With r2SCAN+rVV10, we obtain for cubic Gd₃InN in Pm3̄m, no. 221 a ΔEf of -1.12 eV per atom.
Calculations on tetragonal Cu₃Te₂ in P4mm, no. 99 with r²SCAN yield a ΔEf of -0.04 eV per atom.
Calculations on Ni3Sn4 in C2/m with r2SCAN+rVV10 yield a V/N of 17.5 Å^3/atom. Experiment gives it a volume of 17.86 Å³/atom (diffraction).
Calculations on tetragonal InNi₂Sc₂ (201) in P4/mbm, no. 127 (no spin) with r²SCAN yield a surface energy σ of 1.37 J/m^2.
With r²SCAN, we obtain for monoclinic FMgNaO₄S in C2/c, no. 15 a ΔEf of -2.40 eV per atom.
With r²SCAN, we obtain for hexagonal PPtY in P6̄m2, no. 187 a bulk modulus K of 137 GPa.
With r²SCAN, we obtain for orthorhombic GaN₂Zr₄ (001) in Cmcm, no. 63 a surface energy σ of 2.05 J/m^2.
With r²SCAN, we obtain for the (001) surface of SrAu10Zn2 in Fmmm a surface energy σ of 0.91 J/m^2.
With r²SCAN, we obtain for a neutral oxygen vacancy in orthorhombic IrNaO₄Y in Amm2, no. 38 (O-rich) an energy of formation of 3.58 eV.
With r²SCAN, we obtain for tetragonal InO₅Sr₄ in I4, no. 79 a ΔEf of -2.58 eV per atom.
Calculations on PbCu2Te3 in Imm2 with r2SCANh yield a magnetic moment per atom of 0.00 Bohr magnetons per atom.
Calculations on orthorhombic Rh₂Sn₇Sr₃ (151) in Cmmm, no. 65 with r²SCAN (remark: on (151), O next to Sr, H to Rh and Sr) yield a r2SCAN H₂O* dissociation barrier of 0.63 eV and a r2SCAN saddle-point energy for H₂O dissociation of -0.179 eV.
Calculations on trigonal antimony nitride (SbN) in P3m1, no. 156 with r2SCAN+rVV10 yield a ρ of 6.13 g/cc and a cohesive energy of 3.20 eV per atom.
With r²SCAN, we obtain for monoclinic Ag₁₃Ga₅ in Pm, no. 6 a magnetic moment per atom of 0.00 Bohr magnetons per atom.
Calculations on orthorhombic Cu₂SSe₂Sn in Cmc2₁, no. 36 with HSE yield a calculated lowest direct bandgap of 0.62 eV, a calculated electronic band gap Eg with SOC included of 0.59 eV, a ρ of 5.36 g/cc and a decomposition energy (negative if stable) of 19 meV/atom.
Calculations on monoclinic Be₂Se₃Zn (010) in Cc, no. 9 with r²SCAN yield a surface energy σ of 0.49 J/m^2.
Calculations on cubic RuTcZr₂ (110) in Fm3̄m, no. 225 with r²SCAN yield an energy of hydrogen adsorption with the regularized-restored SCAN (r²SCAN) functional of -1.203 eV.
With r²SCAN, we obtain for Laves phase Fe₃GeU₂ a ρ of 12.67 g/cc, a decomposition energy (negative if stable) of 11 meV/atom, a cohesive energy of 4.95 eV per atom and a density of states at the Fermi level of 1.07 per eV per atom.
With r²SCAN, we obtain for a neutral lanthanum vacancy in orthorhombic La₃Pd₄Si₄ in Immm, no. 71 a net magnetic moment of the vacancy supercell relative to the pristine supercell of 0.00 Bohr magnetons.
Calculations on tetragonal Cr₂GeO₆ (210) in P4₂/mnm, no. 136 with r²SCAN yield a surface energy σ of 1.23 J/m^2.
With r2SCAN+rVV10, we obtain for orthorhombic CdGaSSb in Pmn2₁, no. 31 an elastic shear modulus of 25 GPa and an elastic modulus of 65 GPa.
Calculations on rhombohedral N₂Ti₃ (011̄2) in R3̄c, no. 167 with r2SCAN+rVV10 yield a surface energy σ of 2.55 J/m^2.
With HSE, we obtain for monoclinic Bi₅KNb₄O₁₈ in Cm, no. 8 a magnetic moment per atom of 0.00 Bohr magnetons per atom.
Calculations on orthorhombic Se₄SnSrZn in Fdd2, no. 43 with r²SCAN yield a V/N of 28.4 Å^3/atom.
Calculations on monoclinic Ga₁₁Nb₁₈Sn in C2, no. 5 with r²SCAN yield a bulk modulus K of 176 GPa.
With r2SCAN+U+rVV10, we obtain for orthorhombic CoO₆TeW in P2₁2₁2, no. 18 a largest atomic magnetic moment of 2.62 Bohr magnetons, a net magnetization of 0.00 T and an energy by which FM order is favored over the best competing order of -12 meV per magnetic atom.
Calculations on triclinic O₄₈RhSi₁₅Zn₁₆ in P1, no. 1 with HSE yield a calculated band-gap energy of 2.37 eV.
With r²SCAN, we obtain for triclinic Nb₁₀O₄₇Sr₂₂ in P1, no. 1 a ρ of 4.90 g/cc, a decomposition energy (negative if stable) of 57 meV/atom and a cohesive energy of 6.12 eV per atom.
With r²SCAN, we obtain for orthorhombic Hf₂NTi (103) in Immm, no. 71 a non-dissociative H₂O adsorption energy with the r2SCAN functional of -0.81 eV.
Calculations on orthorhombic CaCuIn₂ (010) in Cmcm, no. 63 with r²SCAN yield a surface energy σ of 0.70 J/m^2.
With r²SCAN, we obtain for the (011) surface of Sc5Pd2Ga5 in Immm a surface energy σ of 1.32 J/m^2.
With r²SCAN, we obtain for Ba7Ru16VO48 in P31m (remark: the magnetic order is undecided) a magnetic moment per atom of 0.04 Bohr magnetons per atom.